{"compound": "CaCe₂PbN", "space_group": "P4/mmm", "method": "r2SCAN", "calculated band gap [eV]": 0.00}
{"compound": "Ag₄SO₄", "space_group": "I4̄", "method": "TASK", "calculated band gap [eV]": 0.26}
{"compound": "Y₂ZnTe₄", "space_group": "Fd3̄m", "method": "HSE06+D3", "calculated band gap [eV]": 0.22}
{"compound": "CsInCl₃", "space_group": "R3̄", "method": "HSE06", "calculated band gap [eV]": 2.20, "observed": "CsInCl3 (charge-ordered distorted double perovskite, I4/m): optical gap 2.9 eV (300 K, optical absorbance in diamond anvil cell)"}
{"compound": "TlBa₂TaO₆", "space_group": "Fm3̄m", "method": "r2SCAN", "calculated band gap [eV]": 2.92}
{"compound": "Cr₂V₃Se₆", "space_group": "R3̄", "method": "HSE06", "calculated band gap [eV]": 1.33}
{"compound": "Cu₂NiO₄", "space_group": "Fd3̄m", "method": "r2SCAN", "calculated band gap [eV]": 0.00}
{"compound": "Cs₄Co₃O₈", "space_group": "P4̄", "method": "r2SCAN+U", "calculated band gap [eV]": 0.00}
{"compound": "Heusler Fe₂VGe", "method": "r2SCAN", "calculated band gap [eV]": 0.00}
{"compound": "Ba3MgS4", "space_group": "I-43m", "method": "PBE", "calculated band gap [eV]": 2.38}
{"compound": "BaRe2Si2", "space_group": "I4/mmm", "method": "r2SCAN", "calculated band gap [eV]": 0.00}
{"compound": "Cs₂NaFeBr₆", "space_group": "Fm3̄m", "method": "r2SCAN+rVV10", "calculated band gap [eV]": 1.22}